First-principles data

Q: What does r²SCAN give for TiV4C3 in P63/mmc (external pressure of 5 GPa)?
A: The a-axis lattice constant is 2.892 Å, the lattice constant c is 23.17 Å, the ρ is 5.693 g/cm³, the mean nearest-neighbour (NN) spacing is 2.121 Å and the ⟨d⟩ from the Ti site to its 12 NNs is 2.856 Å.

Q: What does PBEsol give for W2MoO9 in Cmmm?
A: The a-axis lattice constant is 7.403 Å, the b lattice parameter is 12.79 Å, the lattice constant c is 3.802 Å, the ρ is 5.608 g/cm³, the mean nearest-neighbour (NN) spacing is 1.900 Å and the shortest W–neighbor distance in the first coordination shell is 1.901 Å.

As measured, unstrained WP (MnP-type, Pnma) has a density of 12.3 g/cm³.
Q: What does PBE give for WP in P-6m2 (-1% [11-20] uniaxial strain)?
A: The a-axis lattice constant is 3.246 Å, the lattice constant c is 3.221 Å, the ρ is 12.22 g/cm³, the mean nearest-neighbour (NN) spacing is 2.465 Å, the shortest W–neighbor distance in the first coordination shell is 2.465 Å and the longest center-to-vertex distance in the W coordination polyhedron is 2.470 Å.

Measurements on HfRhGe (P-62m) find a = 6.591, c = 3.882 Å (X-ray powder diffraction).
Task: estimate the r²SCAN result for HfRhGe in P-62m.
Answer: a-axis lattice constant 6.570 Å, lattice constant c 3.913 Å, ρ 12.06 g/cm³, mean nearest-neighbour (NN) spacing 2.603 Å, shortest Hf–neighbor distance in the first coordination shell 2.768 Å and longest center-to-vertex distance in the Hf coordination polyhedron 3.391 Å

Task: estimate the PBEsol result for Mg3Se2S in Cmc21.
Answer: a-axis lattice constant 12.47 Å, b lattice parameter 7.192 Å, lattice constant c 6.653 Å, ρ 2.926 g/cm³, mean nearest-neighbour (NN) spacing 2.488 Å and shortest S–neighbor distance in the first coordination shell 2.449 Å

Q: What does PBE give for ScGa3Al2N6 in Cm (-0.75% [100] uniaxial strain)?
A: The a-axis lattice constant is 11.72 Å, the b lattice parameter is 3.239 Å, the lattice constant c is 7.700 Å, the ρ is 4.598 g/cm³, the mean nearest-neighbour (NN) spacing is 1.937 Å and the shortest Ga–neighbor distance in the first coordination shell is 1.950 Å.

In experiments on Sr3Fe2O5 (Immm), a = 3.517, b = 3.954, c = 20.917 Å (synchrotron powder X-ray diffraction, on the paper's own axes).
Q: What does PBEsol give for Sr3Fe2O5 in Immm (biaxial ε_∥ = +1%, (001) plane)?
A: The a-axis lattice constant is 3.582 Å, the b lattice parameter is 3.823 Å, the lattice constant c is 19.91 Å, the ρ is 5.535 g/cm³, the mean nearest-neighbour (NN) spacing is 2.086 Å and the shortest Fe–neighbor distance in the first coordination shell is 1.882 Å.

Q: What does PBE give for Mn2FeSi12 in P-1?
A: The a-axis lattice constant is 5.615 Å, the b lattice parameter is 6.078 Å and the lattice constant c is 14.39 Å.

Measurements on Cs2CuF6 (Fm-3m) find a = 8.873 Å (diffraction).
Q: What does PBE give for Cs2CuF6 in Fm-3m?
A: The a-axis lattice constant is 9.120 Å, the ρ is 3.882 g/cm³, the mean nearest-neighbour (NN) spacing is 2.179 Å, the shortest Cs–neighbor distance in the first coordination shell is 3.250 Å and the longest center-to-vertex distance in the Cs coordination polyhedron is 3.250 Å.

In experiments on CaSn (base-centered orthorhombic Cmcm), a = 4.81, b = 11.54, c = 4.35 Å (single crystal, single-crystal X-ray diffraction, on the paper's own axes).
Task: estimate the PBE result for CaSn in Cmcm (-1% [001] uniaxial strain).
Answer: a-axis lattice constant 4.830 Å, b lattice parameter 11.63 Å, lattice constant c 4.347 Å, ρ 4.318 g/cm³, mean nearest-neighbour (NN) spacing 3.103 Å and shortest Ca–neighbor distance in the first coordination shell 3.261 Å

Task: estimate the PBE result for NbW in Cmmm (external pressure of 6 GPa).
Answer: a-axis lattice constant 3.203 Å, b lattice parameter 4.518 Å, lattice constant c 4.567 Å, ρ 13.90 g/cm³, mean nearest-neighbour (NN) spacing 2.769 Å and shortest Nb–neighbor distance in the first coordination shell 2.769 Å

Q: What does r²SCAN give for In3AlB2As6 in Cm (external pressure of 2.5 GPa)?
A: The a-axis lattice constant is 14.87 Å, the b lattice parameter is 3.861 Å, the lattice constant c is 9.300 Å, the ρ is 5.454 g/cm³, the mean nearest-neighbour (NN) spacing is 2.263 Å and the As-site bond distance averaged over the first neighbor shell is 2.192 Å.